Simulation summary

At the r²SCAN+U level, MgNiMn3O8 in R-3m shows an average Mg vibrational frequency ωav of 333 cm⁻¹, an average Ni vibrational frequency ωav of 216 cm⁻¹, an average Mn vibrational frequency ωav of 345 cm⁻¹ and an average O vibrational frequency ωav of 488 cm⁻¹.
At the r²SCAN+U level, BaInCrF6 in P3m1 shows a specific heat cv at 298 K of 0.470 J/g·K.
According to DFT (r2SCAN), Ba4PtO6 in R-3c has an average self-force constant of Ba of 108 N/m, an average self-force constant of Pt of 527 N/m and an average self-force constant of O of 126 N/m.
According to r²SCAN+rVV10, GaAl4Sb5 in Imm2 (at 600 kelvin) has a lattice thermal conductivity (κl) along [100] of 17 W/(m K), a phonon thermal conductivity along b of 14 W/(m K) and a κ_lat (c axis) of 16 W/(m K).
According to DFT (r2SCAN), MgMnCr4Se8 in F-43m has a square root of the per-axis mean-square displacement (MSD) of Mg at 298 K of 0.099 angstrom, a square root of the per-axis mean-square displacement (MSD) of Mn at 298 K of 0.097 angstrom, a square root of the per-axis mean-square displacement (MSD) of Cr at 298 K of 0.084 angstrom and a square root of the per-axis mean-square displacement (MSD) of Se at 298 K of 0.088 angstrom.
According to DFT (r2SCAN), rocksalt calcium sulfide in Fm-3m has a temperature coefficient of the conduction band edge at 300 K (fixed lattice) of -0.10 meV/K, a CBM ZPR (fixed lattice) of -61 meV and a conduction band edge shift at 300 K (fixed lattice) of -75 meV.
At the DFT (r2SCAN) level, ZnO2 in Pa-3 shows a dω/dP of the highest-frequency phonon of 3.4 cm-1/GPa, a Gruneisen parameter of the highest phonon mode of 0.63, a min. Grüneisen γ (modes ≥ 50 cm-1) of 0.1 and a bulk modulus of 164 GPa. Experiment gives ZnO2 (Pa-3) a bulk modulus of 174 GPa (nanostructure, compression to 36 GPa at room temperature).
According to r²SCAN+SOC, Cu2CdGeTe3Se in Cm (remark: The undoped crystal's own electrons and holes change the coefficient by 10 μV/K or more up to 10¹⁹ per cm³ at 300 K, up to 10²⁰ at 600 K and up to 10²⁰ at 900 K, and the second set's often at heavier doping and lower temperature too. Those values, of which some even have their sign reversed, hang on the gap, and on giving electrons and holes the same relaxation time. r2SCAN usually makes a gap too narrow. HSE06 gives these bands a gap of 0.52 eV) has a smallest principal value of intrinsic σ/τ at 300 K of 0.40 ×10¹⁸ per Ω m s, a smallest principal value of intrinsic σ/τ at 600 K of 1.5 ×10¹⁸ per Ω m s and a smallest principal value of intrinsic σ/τ at 900 K of 3.3 ×10¹⁸ per Ω m s.
At the DFT (r2SCAN) level, Rb2Hg7 in P-3m1 shows an a-axis resistivity at 300 K of 73 uOhm cm and a resistivity ρc at T = 300 K of 72 uOhm cm.
According to HSE06+SOC, electrons in SrCu2F8 in I422 (remark: The electrons are so heavy that they may hop rather than move in bands, which the calculation assumes) has a S at carrier concentration 1e+18 cm⁻³ and T = 600 K of -806 μV K⁻¹, a S at carrier concentration 1e+19 cm⁻³ and T = 600 K of -608 μV K⁻¹, a S at carrier concentration 1e+20 cm⁻³ and T = 600 K of -410 μV K⁻¹ and a S at carrier concentration 1e+21 cm⁻³ and T = 600 K of -212 μV K⁻¹.
According to DFT (r2SCAN), FeB-type MnB in Pnma has an average Mn vibrational frequency ωav of 280 cm⁻¹ and an average B vibrational frequency ωav of 594 cm⁻¹.
According to r²SCAN+SOC, electrons in the conduction band of CdZnSi2As4 in I-4 has a S at carrier concentration 1e+18 cm⁻³ and T = 900 K of -560 μV K⁻¹, a S at carrier concentration 1e+19 cm⁻³ and T = 900 K of -375 μV K⁻¹, a S at carrier concentration 1e+20 cm⁻³ and T = 900 K of -231 μV K⁻¹ and a S at carrier concentration 1e+21 cm⁻³ and T = 900 K of -119 μV K⁻¹.
According to DFT (r2SCAN), CaAgPO4 in Cmcm has a static relative permittivity of 9.4.
According to r²SCAN+SOC, BiCuSe2 in Pnma (remark: The undoped crystal's own electrons and holes change the coefficient by 10 μV/K or more up to 10¹⁹ per cm³ at 600 K and up to 10²⁰ at 900 K, and the second set's often at heavier doping and lower temperature too. Those values, of which some even have their sign reversed, hang on the gap, and on giving electrons and holes the same relaxation time. r2SCAN usually makes a gap too narrow. HSE06 gives these bands a gap of 0.75 eV) has a Seebeck coefficient S (undoped, DOS scattering, 300 K) of -543 μV K⁻¹, a Seebeck coefficient S (undoped, DOS scattering, 600 K) of -225 μV K⁻¹ and a Seebeck coefficient S (undoped, DOS scattering, 900 K) of -133 μV K⁻¹.
At the r²SCAN+U level, SrCrP2O7 in P21/c shows an average Sr vibrational frequency ωav of 126 cm⁻¹, an average Cr vibrational frequency ωav of 233 cm⁻¹, an average P vibrational frequency ωav of 642 cm⁻¹ and an average O vibrational frequency ωav of 516 cm⁻¹.
According to DFT (r2SCAN), tetragonal barium carbide has a centre of the most intense infrared absorption band of 163 cm⁻¹, an absolute infrared intensity of the most intense band of 591 km/mol, a sum of infrared (IR) band intensities of 876 km/mol and a max. polar LO freq. of 309 cm⁻¹.